Relaxed structures from a DFT study of C on Ta's site in SrBi2Ta2O9 (Cmc21)

They can include metastable forms and reference structures, such as a clean host or a free molecule. Learned potentials proposed many of the starting structures, and made any amorphous part.

A periodic cell (Bi16CO72Sr8Ta15, charge -1), relaxed in r2SCAN with forces of up to 0.24 eV/Å left:
112
Lattice="0 0 -11.1166 0 11.1055 -5.5583 12.5713 -2.7764 0" pbc="T T T"
O 10.286 8.438 -15.6
O 6.316 8.428 -15.11
O 8.651 4.552 -14.159
O 3.947 7.343 -14.153
O 0.006 6.705 -14.087
Sr 0.125 9.871 -14.056
Ta 10.507 4.189 -14.022
Ta 2.089 7 -14.024
Bi 5.013 4.011 -13.545
Bi 7.536 6.769 -13.541
Bi 5.013 9.565 -13.522
O 10.438 2.653 -12.832
O 2.08 5.501 -12.839
O 10.228 8.165 -12.795
O 1.732 8.391 -12.695
O 1.686 2.716 -12.61
O 10.89 5.48 -12.619
O 6.282 2.671 -12.343
O 6.279 5.46 -12.344
O 6.292 8.241 -12.341
O 8.613 1.002 -11.376
O 3.999 3.824 -11.446
O 3.922 9.389 -11.367
O 0.017 10.025 -11.409
O 12.548 1.66 -11.328
O 8.626 6.465 -11.251
Ta 10.484 1.369 -11.235
Ta 2.141 4.158 -11.212
Sr 0.026 6.926 -11.235
Ta 10.459 6.915 -11.243
Ta 2.071 9.727 -11.185
Sr 0.189 1.417 -10.962
Bi 5.03 1.543 -10.907
Bi 7.57 -1.177 -10.715
Bi 7.517 4.338 -10.718
Bi 5.022 7.106 -10.748
O 10.404 2.911 -10.059
O 2.192 5.781 -10.113
O 2.044 -0.065 -10
O 10.473 8.436 -10.033
O 1.683 8.443 -9.856
O 10.788 0.102 -9.822
O 1.79 3.002 -9.846
O 10.946 5.62 -9.846
O 6.212 0.127 -9.588
O 6.304 8.42 -9.581
O 6.195 2.815 -9.535
O 6.23 5.626 -9.546
O 8.498 -0.924 -8.632
O 8.645 4.537 -8.587
O 0.024 6.582 -8.603
O 3.935 7.355 -8.571
O 12.286 -1.599 -8.482
Ta 10.504 4.148 -8.484
Ta 2.089 6.899 -8.46
Ta 10.395 -1.423 -8.44
Sr 0.06 3.971 -8.422
Sr 12.564 6.968 -8.395
Bi 7.498 1.215 -8.04
Bi 7.568 6.75 -7.959
Bi 5.014 9.515 -7.969
Bi 5.002 4.002 -7.915
O 3.801 1.56 -7.835
C 2.645 1.404 -7.348
O 2.192 5.338 -7.298
O 10.39 8.171 -7.294
O 10.477 2.648 -7.238
O 2.156 0.207 -7.124
O 10.898 5.441 -7.085
O 1.631 8.193 -7.111
O 10.681 -0.1 -7.005
O 1.902 2.424 -6.981
O 6.275 -0.079 -6.776
O 6.291 2.686 -6.766
O 6.264 5.44 -6.797
O 6.313 8.226 -6.804
O 0.089 4.279 -5.884
O 8.631 6.483 -5.856
O 12.509 7.223 -5.808
O 3.973 9.299 -5.811
Sr 12.535 -1.362 -5.679
O 8.569 1.104 -5.672
Ta 10.405 1.366 -5.684
O 3.978 3.802 -5.738
Sr 12.542 4.121 -5.67
Ta 10.487 6.943 -5.695
Ta 2.113 9.714 -5.673
Ta 2.123 4.178 -5.631
Bi 7.546 -1.218 -5.184
Bi 5.086 1.562 -5.181
Bi 7.577 4.337 -5.189
Bi 5.04 7.147 -5.194
O 10.554 2.894 -4.474
O 2.12 5.654 -4.473
O 2.122 0.124 -4.424
O 1.64 8.31 -4.369
O 10.88 0.097 -4.272
O 1.724 2.856 -4.261
O 10.895 5.65 -4.29
O 6.286 0.07 -3.988
O 6.339 2.867 -3.974
O 6.31 5.67 -4.018
O 12.567 -1.629 -3.009
O 8.642 -0.984 -3.015
Ta 10.501 -1.378 -2.882
Ta 2.1 1.414 -2.87
O 3.948 1.787 -2.932
Sr 12.57 1.399 -2.829
Bi 7.565 1.204 -2.427
O 2.122 -0.131 -1.693
O 10.896 -0.113 -1.473
O 6.21 -0.025 -1.208

A periodic cell (Bi16CO72Sr8Ta15, charge +1), relaxed in r2SCAN with forces of up to 0.23 eV/Å left:
112
Lattice="0 0 -11.1166 0 11.1055 -5.5583 12.5713 -2.7764 0" pbc="T T T"
O 10.4 8.393 -15.511
O 6.267 8.45 -15.114
O 8.597 4.502 -14.165
O 3.947 7.315 -14.153
O 12.533 3.958 -14.072
Ta 10.445 4.138 -14.037
Sr 12.502 6.821 -14.029
Ta 2.092 6.994 -14.006
Bi 7.499 6.8 -13.552
Bi 5.026 4.022 -13.548
Bi 5.004 9.596 -13.526
O 10.397 2.639 -12.779
O 10.606 8.258 -12.805
O 1.723 2.817 -12.682
O 2.023 5.593 -12.725
O 1.768 8.424 -12.707
O 10.813 5.457 -12.636
O 6.272 5.474 -12.357
O 6.272 8.251 -12.352
O 6.294 2.68 -12.335
O 4.026 3.835 -11.425
O 0.058 9.952 -11.363
O 8.63 0.963 -11.319
Sr 0.105 1.432 -11.252
O 12.53 1.636 -11.306
O 8.629 6.617 -11.346
Ta 10.474 6.92 -11.261
O 3.955 9.35 -11.312
Ta 10.485 1.363 -11.244
Ta 2.164 4.147 -11.219
Sr 0.038 6.92 -11.245
Ta 2.099 9.714 -11.176
Bi 5.029 1.577 -10.896
Bi 7.432 -1.196 -10.842
Bi 4.997 7.144 -10.767
Bi 7.485 4.351 -10.725
O 10.445 2.837 -9.982
O 2.171 5.719 -9.991
O 10.5 8.397 -9.994
O 1.769 2.965 -9.906
O 10.902 5.599 -9.885
O 1.715 8.396 -9.862
O 1.771 -0.064 -9.774
O 10.892 -0.041 -9.821
O 6.21 0.118 -9.578
O 6.231 5.659 -9.555
O 6.266 8.449 -9.562
O 6.202 2.846 -9.542
O 0.704 0.63 -9.071
O 8.62 4.545 -8.582
Ta 10.256 -1.381 -8.493
Sr 0.119 4.093 -8.494
Ta 10.47 4.165 -8.485
O 0.033 6.689 -8.531
Ta 2.1 6.933 -8.454
O 3.946 7.393 -8.53
O 8.478 -1.077 -8.424
Sr 12.555 6.959 -8.434
Bi 7.45 1.288 -8.017
Bi 7.517 6.788 -7.966
Bi 4.975 9.537 -8.016
O 3.762 1.655 -7.911
Bi 4.974 4.049 -7.927
C 2.658 1.477 -7.326
O 10.982 -0.146 -7.152
O 10.498 2.673 -7.223
O 2.178 5.434 -7.205
O 10.382 8.227 -7.234
O 10.835 5.48 -7.097
O 1.695 8.321 -7.074
O 1.848 2.473 -7.026
O 2.297 0.286 -6.922
O 6.243 -0.049 -6.771
O 6.283 2.714 -6.785
O 6.221 5.495 -6.797
O 6.28 8.316 -6.777
O 8.676 0.959 -5.852
O 0.085 4.31 -5.874
O 3.967 3.804 -5.765
O 8.581 6.564 -5.823
O 12.484 7.162 -5.807
Ta 10.504 1.33 -5.74
Sr 12.522 4.128 -5.7
Ta 10.451 6.934 -5.706
O 3.895 9.43 -5.683
Ta 2.024 9.701 -5.652
Sr 0.004 1.343 -5.625
Ta 2.115 4.174 -5.624
Bi 7.534 -1.209 -5.207
Bi 5.072 1.572 -5.174
Bi 7.546 4.389 -5.194
Bi 4.979 7.164 -5.169
O 10.534 2.786 -4.445
O 2.102 5.58 -4.373
O 1.629 8.271 -4.366
O 2.105 0.013 -4.27
O 10.907 0.029 -4.337
O 1.727 2.791 -4.304
O 10.798 5.56 -4.338
O 6.294 0.097 -3.986
O 6.347 2.871 -3.986
O 6.251 5.683 -4.022
O 8.63 -0.97 -3.032
O 12.566 -1.621 -2.95
Ta 10.482 -1.373 -2.906
Ta 2.123 1.419 -2.863
O 3.975 1.758 -2.935
Sr 0.002 4.188 -2.86
Bi 7.57 1.229 -2.436
O 10.867 -0.072 -1.515
O 2.083 0.024 -1.498
O 6.21 -0.019 -1.214

A periodic cell (Bi16CO72Sr8Ta15, charge +3), relaxed in r2SCAN with forces of up to 0.40 eV/Å left:
112
Lattice="0 0 -11.1166 0 11.1055 -5.5583 12.5713 -2.7764 0" pbc="T T T"
O 10.53 8.342 -15.413
O 1.711 8.39 -15.383
O 6.309 8.397 -15.121
O 8.589 4.383 -14.127
O 0.003 6.729 -14.067
O 3.961 7.307 -14.125
Ta 10.435 4.097 -14.006
Sr 12.377 6.724 -13.999
Ta 2.106 6.996 -14.017
Bi 5.061 4.033 -13.595
Bi 7.499 6.809 -13.543
Bi 5.004 9.564 -13.537
O 10.558 2.659 -12.666
O 2.116 5.5 -12.714
O 10.502 8.256 -12.714
O 1.762 2.745 -12.591
O 10.778 5.451 -12.611
O 1.713 8.273 -12.613
O 6.312 2.691 -12.372
O 6.275 5.468 -12.335
O 6.297 8.25 -12.346
O 3.944 9.331 -11.365
O 0.06 9.972 -11.392
O 8.644 1.009 -11.297
O 3.979 3.776 -11.293
Ta 2.162 4.223 -11.273
O 8.609 6.584 -11.258
Ta 10.467 1.319 -11.21
Sr 12.552 4.109 -11.221
Ta 10.445 6.916 -11.218
Ta 2.074 9.672 -11.201
Sr 0.087 1.389 -11.137
O 0.101 4.286 -11.149
Bi 5.075 1.561 -10.964
Bi 7.442 -1.222 -10.834
Bi 5.01 7.166 -10.76
Bi 7.517 4.368 -10.748
O 2.214 5.719 -9.979
O 10.534 2.776 -9.885
O 10.92 5.567 -9.866
O 10.526 8.341 -9.902
O 10.873 -0.082 -9.808
O 1.71 8.44 -9.833
O 2.275 0.058 -9.701
O 6.214 0.108 -9.595
O 6.222 2.833 -9.554
O 1.757 2.971 -9.602
O 6.307 8.447 -9.562
O 6.26 5.654 -9.519
O 8.641 4.537 -8.557
O 8.468 -1.124 -8.453
C 1.734 0.287 -8.537
O 0.533 0.775 -8.484
Sr 12.481 1.446 -8.454
Ta 10.473 4.184 -8.452
O 0.068 6.735 -8.5
Ta 2.117 6.935 -8.46
O 3.962 7.428 -8.548
Ta 10.249 -1.4 -8.443
O 2.569 2.64 -8.435
Sr 12.547 6.972 -8.428
Bi 7.425 1.302 -8.055
Bi 5.077 4.176 -7.981
Bi 7.555 6.849 -7.987
Bi 4.991 9.546 -8.037
O 2.334 -0.103 -7.46
O 1.717 2.889 -7.293
O 10.909 -0.115 -7.123
O 10.523 2.73 -7.127
O 10.892 5.532 -7.072
O 2.221 5.576 -7.129
O 1.708 8.339 -7.055
O 10.496 8.274 -7.134
O 6.223 -0.041 -6.793
O 6.243 2.712 -6.832
O 6.287 5.536 -6.779
O 6.311 8.319 -6.788
O 8.651 0.995 -5.777
O 3.966 3.787 -5.8
O 0.084 4.318 -5.822
O 8.615 6.624 -5.768
O 3.956 9.332 -5.756
Ta 10.48 1.326 -5.696
Sr 0.073 1.38 -5.744
Sr 12.546 4.122 -5.664
Ta 2.135 4.207 -5.653
Ta 10.463 6.929 -5.674
Ta 2.097 9.649 -5.717
O 0.036 9.971 -5.646
Bi 7.532 -1.169 -5.248
Bi 5.001 1.585 -5.195
Bi 7.56 4.356 -5.185
Bi 5.009 7.145 -5.193
O 2.144 0.108 -4.448
O 2.106 5.63 -4.378
O 10.93 -0.014 -4.331
O 10.543 2.724 -4.344
O 1.757 2.82 -4.319
O 10.777 5.5 -4.323
O 6.284 0.115 -4.01
O 6.312 2.874 -4.018
O 6.266 5.633 -3.983
O 8.664 -0.982 -2.997
O 3.974 1.763 -2.985
Ta 10.508 -1.372 -2.896
O 0.054 1.164 -2.946
Ta 2.116 1.417 -2.891
Sr 0.015 4.16 -2.887
Bi 7.563 1.218 -2.497
O 10.925 -0.055 -1.489
O 2.133 -0.001 -1.51
O 6.245 -0.016 -1.23

A periodic cell (Bi16CO72Sr8Ta15, charge +3, atomic moments summing to 1.7 μB), relaxed in r2SCAN with forces of up to 0.80 eV/Å left:
112
Lattice="0 0 -11.1166 0 11.1055 -5.5583 12.5713 -2.7764 0" pbc="T T T"
O 1.678 8.426 -15.354
O 10.556 8.367 -15.441
O 6.304 8.421 -15.101
O 8.578 4.426 -14.154
O 12.526 3.984 -14.072
O 3.947 7.339 -14.08
Ta 10.426 4.097 -14.009
Sr 12.343 6.735 -13.984
Ta 2.096 7.011 -13.944
Bi 5.037 4.045 -13.542
Bi 7.497 6.817 -13.542
Bi 4.998 9.561 -13.525
O 2.048 5.473 -12.818
O 10.433 2.637 -12.728
O 1.721 2.75 -12.666
O 10.476 8.241 -12.738
O 10.753 5.443 -12.606
O 1.669 8.274 -12.572
O 6.317 2.693 -12.347
O 6.27 5.487 -12.324
O 6.293 8.263 -12.334
O 4 3.817 -11.422
O 3.926 9.328 -11.37
O 0.042 9.971 -11.372
O 8.641 0.965 -11.314
O 12.561 1.623 -11.289
Ta 10.484 1.331 -11.214
Ta 2.148 4.142 -11.236
Sr 12.545 4.124 -11.209
O 8.59 6.579 -11.228
Ta 10.427 6.916 -11.213
Ta 2.064 9.678 -11.176
Sr 0.117 1.399 -11.144
Bi 5.052 1.571 -10.958
Bi 7.456 -1.194 -10.83
Bi 5.004 7.162 -10.761
Bi 7.497 4.376 -10.724
O 2.188 5.751 -10.061
O 10.488 2.796 -9.916
O 1.719 2.953 -9.887
O 10.908 5.58 -9.855
O 10.51 8.369 -9.938
O 10.901 -0.058 -9.808
O 1.721 8.465 -9.787
O 2.181 0.048 -9.737
O 6.212 0.136 -9.603
O 6.289 8.449 -9.557
O 6.166 2.856 -9.532
O 6.233 5.654 -9.495
C 1.701 0.256 -8.55
Ta 10.27 -1.394 -8.454
O 8.492 -1.082 -8.473
Sr 0.019 4.161 -8.494
Ta 10.465 4.172 -8.458
O 8.631 4.53 -8.548
O 0.063 6.706 -8.524
Ta 2.11 6.891 -8.482
O 3.947 7.393 -8.534
O 0.537 0.842 -8.422
Sr 12.533 6.959 -8.406
Bi 7.428 1.313 -8.039
O 3.074 2.366 -7.966
Bi 7.553 6.874 -7.977
Bi 4.981 9.547 -8.009
Bi 5.091 4.197 -7.934
O 2.307 -0.2 -7.506
O 2.212 5.383 -7.274
O 10.55 2.706 -7.159
O 10.478 8.254 -7.18
O 10.952 -0.13 -7.127
O 2.141 2.624 -7.148
O 10.875 5.513 -7.07
O 1.717 8.235 -7.013
O 6.22 -0.021 -6.788
O 6.255 2.74 -6.805
O 6.279 5.563 -6.767
O 6.296 8.316 -6.782
O 0.153 4.279 -5.897
O 8.669 0.994 -5.821
O 8.601 6.655 -5.79
O 3.942 9.361 -5.762
Ta 10.489 1.321 -5.722
O 4.013 3.94 -5.727
Sr 12.5 4.129 -5.652
Ta 10.454 6.935 -5.685
Ta 2.073 9.606 -5.716
O 0.018 9.96 -5.701
Sr 0.013 1.362 -5.647
Ta 2.163 4.308 -5.559
Bi 7.516 -1.185 -5.231
Bi 5.023 7.151 -5.175
Bi 5.037 1.592 -5.142
Bi 7.572 4.365 -5.148
O 2.149 0.162 -4.512
O 10.566 2.747 -4.395
O 2.092 5.773 -4.444
O 10.926 0.015 -4.328
O 1.787 2.863 -4.324
O 10.755 5.532 -4.332
O 6.28 0.12 -4.005
O 6.344 2.874 -3.991
O 6.277 5.673 -3.987
O 8.651 -0.984 -3.013
O 0.047 1.15 -3.001
O 3.977 1.752 -2.959
Ta 10.494 -1.367 -2.893
Ta 2.112 1.412 -2.885
Sr 12.561 1.403 -2.841
Bi 7.577 1.229 -2.457
O 2.111 -0.046 -1.561
O 10.915 -0.081 -1.492
O 6.225 -0.013 -1.228

A periodic cell (Bi16CO72Sr8Ta15, charge +2, atomic moments summing to 0.8 μB), relaxed in r2SCAN with forces of up to 0.77 eV/Å left:
112
Lattice="0 0 -11.1166 0 11.1055 -5.5583 12.5713 -2.7764 0" pbc="T T T"
O 10.554 8.375 -15.447
O 1.683 8.447 -15.342
O 6.301 8.421 -15.114
O 8.582 4.452 -14.165
O 12.522 3.978 -14.071
O 3.95 7.34 -14.074
Ta 10.426 4.104 -14.01
Sr 12.36 6.737 -13.969
Ta 2.102 6.989 -13.957
Bi 5.028 4.041 -13.555
Bi 7.503 6.808 -13.548
Bi 4.993 9.55 -13.537
O 2.062 5.455 -12.839
O 10.406 2.636 -12.74
O 1.714 2.733 -12.651
O 10.479 8.243 -12.746
O 10.758 5.443 -12.605
O 1.665 8.241 -12.557
O 6.31 2.692 -12.353
O 6.271 5.481 -12.336
O 6.295 8.262 -12.342
O 4.008 3.813 -11.43
O 3.924 9.342 -11.377
O 0.032 9.976 -11.368
O 8.649 0.957 -11.316
O 12.548 1.645 -11.317
O 8.597 6.578 -11.252
Ta 10.498 1.338 -11.216
Ta 2.146 4.132 -11.228
Sr 12.548 4.125 -11.205
Ta 10.433 6.922 -11.214
Ta 2.064 9.676 -11.194
Sr 0.128 1.406 -11.13
Bi 5.029 1.593 -10.956
Bi 7.449 -1.189 -10.838
Bi 5.014 7.154 -10.765
Bi 7.485 4.374 -10.715
O 2.183 5.756 -10.064
O 10.479 2.808 -9.927
O 1.728 2.962 -9.899
O 10.905 5.585 -9.851
O 10.493 8.371 -9.941
O 10.913 -0.049 -9.805
O 2.232 0.074 -9.755
O 1.719 8.477 -9.786
O 6.205 0.135 -9.607
O 6.29 8.459 -9.563
O 6.152 2.847 -9.532
O 6.245 5.68 -9.523
C 1.716 0.261 -8.576
Ta 10.272 -1.387 -8.457
O 8.496 -1.073 -8.48
O 0.545 0.836 -8.475
Sr 0.086 4.12 -8.469
Ta 10.471 4.167 -8.456
O 8.634 4.528 -8.54
O 0.063 6.698 -8.527
Ta 2.111 6.898 -8.482
O 3.949 7.397 -8.541
Sr 12.538 6.96 -8.404
Bi 7.407 1.327 -8.059
Bi 7.534 6.849 -7.987
Bi 4.98 9.554 -8.019
Bi 4.987 4.161 -7.894
O 3.124 2.241 -7.703
O 2.258 -0.278 -7.534
O 2.227 5.406 -7.267
O 10.547 2.701 -7.166
O 10.479 8.253 -7.183
O 10.958 -0.132 -7.127
O 10.883 5.512 -7.068
O 2.052 2.656 -7.024
O 1.714 8.239 -7.01
O 6.212 -0.015 -6.795
O 6.231 2.735 -6.804
O 6.263 5.559 -6.764
O 6.291 8.314 -6.792
O 0.137 4.298 -5.875
O 8.676 0.989 -5.814
O 8.61 6.645 -5.778
O 3.945 9.361 -5.777
Ta 10.497 1.324 -5.719
Sr 0.061 1.385 -5.68
O 4.036 3.97 -5.675
Ta 10.46 6.936 -5.684
Ta 2.079 9.613 -5.708
O 0.026 9.972 -5.7
Sr 12.515 4.125 -5.645
Ta 2.17 4.273 -5.576
Bi 7.52 -1.169 -5.237
Bi 5.027 1.598 -5.162
Bi 7.554 4.372 -5.174
Bi 5.03 7.138 -5.194
O 2.151 0.17 -4.527
O 2.079 5.789 -4.467
O 10.553 2.756 -4.4
O 10.936 0.014 -4.33
O 1.787 2.892 -4.277
O 10.774 5.54 -4.33
O 6.28 0.128 -4.015
O 6.341 2.876 -3.998
O 6.275 5.674 -3.992
O 8.658 -0.972 -3.021
O 0.045 1.141 -3.01
Ta 10.501 -1.365 -2.898
Ta 2.111 1.41 -2.887
O 3.974 1.75 -2.946
Sr 12.569 1.406 -2.84
Bi 7.572 1.233 -2.46
O 2.11 -0.054 -1.572
O 10.919 -0.084 -1.492
O 6.226 -0.016 -1.237

A periodic cell (Bi16CO72Sr8Ta15, charge +2, atomic moments summing to 0.8 μB), relaxed in r2SCAN with forces of up to 0.59 eV/Å left:
112
Lattice="0 0 -11.1166 0 11.1055 -5.5583 12.5713 -2.7764 0" pbc="T T T"
O 1.673 8.387 -15.415
O 10.629 8.37 -15.386
O 6.29 8.421 -15.114
O 8.652 4.483 -14.106
O 0.029 6.678 -14.085
Ta 2.081 7.059 -14.057
O 3.947 7.328 -14.13
Ta 10.505 4.162 -13.968
Sr -0.001 9.759 -14.001
Bi 5.059 4.051 -13.599
Bi 7.518 6.817 -13.53
Bi 4.991 9.564 -13.543
O 2.114 5.432 -12.89
O 10.506 8.277 -12.673
O 10.6 2.686 -12.638
O 10.886 5.499 -12.599
O 1.708 8.317 -12.636
O 1.775 2.64 -12.507
O 6.309 2.712 -12.39
O 6.266 5.499 -12.322
O 6.283 8.275 -12.336
O 4.014 3.835 -11.44
Ta 2.174 4.293 -11.37
O 3.897 9.456 -11.416
O 8.623 1.037 -11.255
O 8.627 6.552 -11.295
O 0.018 9.97 -11.302
Ta 10.441 1.332 -11.173
Sr 12.556 4.126 -11.171
Ta 10.463 6.916 -11.194
Ta 2.05 9.713 -11.15
Sr 0.115 1.373 -11.079
O 0.153 4.252 -11.115
Bi 4.98 1.65 -10.934
Bi 7.422 -1.186 -10.825
Bi 7.512 4.348 -10.747
Bi 5.029 7.11 -10.729
O 2.17 0.098 -10.16
O 2.217 5.743 -10.103
O 10.508 2.786 -9.89
O 10.472 8.363 -9.866
O 10.869 -0.03 -9.762
O 10.902 5.574 -9.833
O 1.756 8.434 -9.808
O 6.174 0.133 -9.58
O 6.19 2.868 -9.56
O 2.144 3.008 -9.633
O 6.301 8.426 -9.562
O 6.268 5.662 -9.529
O 3.256 2.436 -9.155
O 8.635 4.508 -8.564
O 0.042 6.65 -8.563
O 8.505 -1.118 -8.465
O 3.973 7.287 -8.517
Ta 10.294 -1.37 -8.396
O 0.312 1.202 -8.362
Sr 0.011 4.104 -8.389
Ta 10.477 4.162 -8.432
Ta 2.106 6.893 -8.41
Sr 12.568 6.939 -8.37
Bi 7.412 1.303 -8.061
Bi 7.58 6.81 -7.951
Bi 4.98 9.507 -7.978
Bi 5.035 4.162 -7.94
C 1.366 1.245 -7.574
O 1.966 0.157 -7.262
O 2.13 5.276 -7.314
O 10.514 2.711 -7.119
O 1.696 8.148 -7.052
O 10.401 8.26 -7.096
O 10.835 -0.088 -7.026
O 1.634 2.376 -7
O 10.864 5.494 -7.045
O 6.193 2.673 -6.852
O 6.228 -0.058 -6.801
O 6.31 5.486 -6.769
O 6.329 8.267 -6.774
O 3.912 3.747 -5.82
O 0.044 4.325 -5.757
O 3.993 9.256 -5.796
O 0.008 9.944 -5.791
O 8.585 1.062 -5.746
O 8.652 6.564 -5.713
Ta 2.139 9.756 -5.682
Ta 10.41 1.367 -5.648
Sr 12.537 4.134 -5.649
Ta 2.073 4.174 -5.609
Ta 10.511 6.926 -5.626
Sr 12.413 -1.396 -5.404
Bi 7.485 -1.197 -5.246
Bi 4.987 1.578 -5.205
Bi 5.008 7.147 -5.192
Bi 7.61 4.37 -5.141
O 2.084 0.17 -4.472
O 2.162 5.678 -4.5
O 10.505 2.802 -4.338
O 10.895 5.567 -4.255
O 10.804 0.05 -4.225
O 1.714 2.869 -4.209
O 6.247 0.101 -4.018
O 6.319 2.855 -4.031
O 6.307 5.648 -3.976
O 3.966 1.777 -2.971
O 12.57 -1.612 -2.885
O 8.588 -1.018 -2.921
Ta 2.123 1.394 -2.858
Ta 10.419 -1.382 -2.803
Sr 12.524 1.362 -2.835
Bi 7.502 1.217 -2.511
O 2.174 -0.218 -1.783
O 10.882 -0.064 -1.426
O 6.223 -0.052 -1.252

A periodic cell (Bi16CO72Sr8Ta15, charge +1), relaxed in r2SCAN with forces of up to 0.43 eV/Å left:
112
Lattice="0 0 -11.1166 0 11.1055 -5.5583 12.5713 -2.7764 0" pbc="T T T"
O 10.527 8.349 -15.46
O 1.675 8.373 -15.417
O 6.303 8.409 -15.128
O 8.594 4.437 -14.231
O 3.954 7.249 -14.159
O 12.499 3.991 -14.025
Ta 10.445 4.083 -14.027
Sr 12.386 6.713 -14.008
Ta 2.099 6.92 -14.021
Bi 5.043 4.076 -13.646
Bi 7.506 6.843 -13.602
Bi 5.001 9.564 -13.567
O 10.456 8.216 -12.763
O 10.382 2.62 -12.748
O 1.704 2.779 -12.657
O 2.035 5.578 -12.656
O 1.692 8.305 -12.652
O 10.738 5.438 -12.623
O 6.321 2.704 -12.395
O 6.315 5.488 -12.382
O 6.292 8.253 -12.379
O 4.027 3.804 -11.427
O 3.941 9.315 -11.374
O 0.04 9.967 -11.405
O 8.644 0.936 -11.266
O 12.534 1.624 -11.284
Ta 10.497 1.329 -11.219
Sr 0.118 1.383 -11.183
Ta 2.161 4.089 -11.218
O 8.606 6.558 -11.22
Sr 0.025 6.881 -11.246
Ta 10.45 6.907 -11.23
Ta 2.066 9.639 -11.224
Bi 5.033 1.628 -11.018
Bi 7.449 -1.136 -10.856
Bi 7.56 4.419 -10.799
Bi 5 7.19 -10.796
O 1.73 2.829 -9.981
O 10.517 8.353 -9.95
O 10.472 2.812 -9.947
O 2.191 5.578 -9.857
O 10.948 5.565 -9.877
O 1.702 8.381 -9.874
O 10.923 -0.072 -9.812
O 2.143 0.052 -9.707
O 6.188 0.149 -9.612
O 6.176 2.887 -9.583
O 6.261 5.65 -9.555
O 6.291 8.464 -9.602
O 8.664 4.554 -8.562
O 3.961 7.416 -8.604
Ta 10.266 -1.405 -8.476
O 8.49 -1.072 -8.503
C 1.704 0.286 -8.506
Sr 0.156 4.043 -8.495
Ta 10.497 4.147 -8.474
O 0.08 6.659 -8.499
Sr 12.553 6.956 -8.455
Ta 2.123 6.899 -8.434
O 0.546 0.86 -8.348
Bi 7.382 1.32 -8.054
Bi 5.075 4.226 -8.102
Bi 5.006 9.556 -8.073
Bi 7.589 6.855 -7.968
O 2.348 -0.186 -7.5
O 2.49 3.307 -7.488
O 10.526 2.685 -7.183
O 10.428 8.226 -7.196
O 10.942 -0.168 -7.136
O 10.922 5.495 -7.089
O 1.692 8.397 -7.115
O 2.28 5.741 -6.951
O 6.129 2.732 -6.881
O 6.209 -0.046 -6.828
O 6.281 5.546 -6.826
O 6.31 8.327 -6.823
O 2.332 2.271 -6.482
O 0.123 4.229 -5.933
O 8.691 0.979 -5.828
O 8.621 6.571 -5.819
Ta 10.538 1.307 -5.742
Sr 0.07 1.378 -5.675
Sr 0.031 6.832 -5.691
Ta 10.498 6.903 -5.706
O 12.567 7.195 -5.69
O 3.943 9.334 -5.747
Ta 2.089 9.641 -5.724
Ta 2.235 4.114 -5.649
Bi 7.526 -1.132 -5.253
O 4.073 3.981 -5.262
Bi 4.926 1.706 -5.17
Bi 7.581 4.377 -5.211
Bi 5.003 7.142 -5.216
O 2.122 0.074 -4.439
O 10.601 2.734 -4.415
O 10.785 5.512 -4.351
O 10.933 -0.007 -4.33
O 1.93 5.586 -4.301
O 1.662 2.855 -4.167
O 6.267 0.131 -4.02
O 6.371 2.865 -3.998
O 6.306 5.678 -4.025
O 8.647 -0.998 -3.044
O 3.962 1.777 -2.97
Ta 10.496 -1.378 -2.903
O 0.02 1.101 -2.93
Ta 2.086 1.441 -2.903
Sr 0.02 4.194 -2.863
Bi 7.55 1.258 -2.524
O 10.893 -0.093 -1.497
O 2.123 0.046 -1.452
O 6.224 0.004 -1.26
